formula & space group & system & functional & average volume per atom [Å3/atom] & measured \\
\hline
ZrVSi & P4/nmm & no spin & DFT-r2SCAN & 16.3 & ZrVSi (P4/nmm): volume = 16.41 Å³/atom (diffraction) \\
NiAs-type PtSb & - & - & DFT-PBEsol & 20.6 & volume = 20.10 Å³/atom (diffraction) \\
MnNb$_{3}$O$_{6}$ & C2/m & - & DFT-r2SCAN & 11.8 & MnNb3O6 (Immm): volume = 11.77 Å³/atom (298 K, diffraction) \\
Mg$_{3}$Zn$_{12}$SnTe$_{16}$ & I$\bar{4}$m2 & - & HSEsol & 29.8 & - \\
Ba$_{3}$Ga$_{3}$Ge$_{2}$TaO$_{14}$ & P321 & - & DFT-HSE06 & 14.7 & - \\
NaPO$_{3}$NH$_{3}$ & P6$_{3}$ & - & DFT-r2SCAN & 9.5 & - \\
Ca$_{23}$Hf$_{4}$SnO$_{32}$ & Amm2 & - & r2SCAN0 & 14.4 & - \\
KNa$_{2}$BN$_{2}$ & I4/mmm & - & DFT-r2SCAN & 15.1 & - \\
AuTi₃N & Pm3̄m & - & revTPSS & 13.8 & - \\
MgCd$_{2}$Te$_{3}$ & Cc & - & DFT-r2SCAN & 34.7 & - \\
CaAl$_{2}$H$_{8}$ & P2$_{1}$/c & - & DFT-HSE06 & 9.8 & - \\
Fe$_{2}$RhB$_{2}$ & P4/mbm & - & DFT-r2SCAN & 9.6 & - \\
Pb24ZrTi7O40 & P1 & - & r2SCANh & 18.2 & - \\
In$_{7}$SbSi$_{8}$O$_{28}$ & C2 & - & r2SCANh & 12.0 & - \\
Cs$_{4}$CaI$_{6}$ & R$\bar{3}$c & - & r2SCAN+rVV10 & 49.6 & - \\
Th$_{2}$Cu$_{2}$Tl & Cmmm & - & DFT-r2SCAN & 23.3 & - \\